{"compound": "trigonal GeSi4C", "space_group": "P3m1", "system": "P replacing Ge (PGe), sublattice concentration 1/4", "method": "r2SCAN meta-GGA", "electronic DOS in a window of about ±0.4 eV centered on the Fermi energy [states/eV per atom]": 0.136}
{"compound": "theta-TaN", "space_group": "P-6m2", "system": "neutral Ta vacancy, 36-atom cell", "method": "r2SCAN meta-GGA", "electronic DOS in a window of about ±0.4 eV centered on the Fermi energy [states/eV per atom]": 0.170}
{"compound": "orthorhombic NbMoCo2Si2", "space_group": "Pmn2_1", "method": "WC", "remark": "doubtful: the average over energy may be far from the value at the Fermi level itself, and can even change the other way", "electronic DOS in a window of about ±0.4 eV centered on the Fermi energy [states/eV per atom]": 0.653}
{"compound": "Cu2Sb-type manganese aluminum germanide", "space_group": "P4/nmm", "method": "DFT-LDA", "electronic DOS in a window of about ±0.4 eV centered on the Fermi energy [states/eV per atom]": 0.642, "spin polarization near the Fermi level [%]": -45.39, "highest spin magnetic moment among all atomic sites [μB]": 1.649, "experimental value": "ordered moment = 1.4 μB (powder, for Mn, neutron diffraction)"}
{"compound": "trigonal Pt4Se5Te3", "space_group": "P3m1", "system": "Bi replacing Te (BiTe) (site 1 of 3), sublattice concentration 1/9", "method": "PBE+D3(BJ)", "electronic DOS in a window of about ±0.4 eV centered on the Fermi energy [states/eV per atom]": 0.346}
{"compound": "rocksalt zirconium monocarbide", "space_group": "Fm-3m", "system": "neutral vacant C site (VC), supercell size: 32 atoms", "method": "DFT (PBEsol)", "electronic DOS in a window of about ±0.4 eV centered on the Fermi energy [states/eV per atom]": 0.230}
{"compound": "hexagonal TaNbCN", "space_group": "P-6", "system": "P replacing C (PC), x_P = 16.7%", "method": "DFT (PBEsol)", "electronic DOS in a window of about ±0.4 eV centered on the Fermi energy [states/eV per atom]": 0.326}
{"compound": "monoclinic Zr2TiPtSi4", "space_group": "Pm", "system": "neutral vacant Zr site (VZr) (14-fold site), supercell size: 32 atoms", "method": "MS2", "remark": "doubtful: the average over energy may be far from the value at the Fermi level itself, and can even change the other way", "electronic DOS in a window of about ±0.4 eV centered on the Fermi energy [states/eV per atom]": 0.493}
{"compound": "orthorhombic Sr2CuO3 (distrontium cuprate)", "space_group": "Immm", "method": "DFT (PBE)", "electronic DOS in a window of about ±0.4 eV centered on the Fermi energy [states/eV per atom]": 0.133}
{"compound": "nickeline (nickel arsenide)", "space_group": "P6_3/mmc", "method": "r2SCAN meta-GGA", "electronic DOS in a window of about ±0.4 eV centered on the Fermi energy [states/eV per atom]": 0.510}
{"compound": "trigonal Ga6As2PSb3", "space_group": "P31m", "method": "DFT (PBE)", "electronic DOS in a window of about ±0.4 eV centered on the Fermi energy [states/eV per atom]": 0.061, "Ga2AsSb–Ga2PSb mixing energy (P3m1 endmembers as reference) [meV per atom]": -1.373}
{"compound": "Al3N2P", "space_group": "P3m1", "system": "Cd substituting for Al (next to 1 N), 8.33% Cd", "method": "AM05", "electronic DOS in a window of about ±0.4 eV centered on the Fermi energy [states/eV per atom]": 0.149}
{"compound": "monoclinic Sr2RuPbO6", "space_group": "C2/m", "method": "DFT-LDA", "electronic DOS in a window of about ±0.4 eV centered on the Fermi energy [states/eV per atom]": 0.408, "spin polarization near the Fermi level [%]": -11.95, "highest spin magnetic moment among all atomic sites [μB]": 0.888}
{"compound": "hexagonal W3HfS8", "space_group": "P-6m2", "system": "Sc replacing W (ScW) (site 2 of 2), sublattice concentration 1/9", "method": "vdW-DF2", "electronic DOS in a window of about ±0.4 eV centered on the Fermi energy [states/eV per atom]": 0.220}
{"compound": "hexagonal TaNbS2Se2", "space_group": "P-6m2", "system": "neutral vacant Nb site (VNb), supercell size: 24 atoms", "method": "PBE+D3(BJ)", "electronic DOS in a window of about ±0.4 eV centered on the Fermi energy [states/eV per atom]": 0.631}
{"compound": "Ta3HfMn2Sb2", "space_group": "Pm", "method": "DFT (PBE)", "electronic DOS in a window of about ±0.4 eV centered on the Fermi energy [states/eV per atom]": 0.688, "spin polarization near the Fermi level [%]": 4.38, "highest spin magnetic moment among all atomic sites [μB]": 1.960, "Ta3Mn3Sb2–Ta3Hf3Sb2 mixing energy (Pmm2 endmembers as reference) [meV per atom]": -46.04}